Crystal  Symmetry  Case  Theory  Volume [Å³/atom]  experimental value
hcp cobalt  P6$_3$/mmc  (0001)-plane biaxial strain: +1.2%  r²SCAN  11  unstrained Co (P63/mmc): volume 11.08 Å³/atom (diffraction)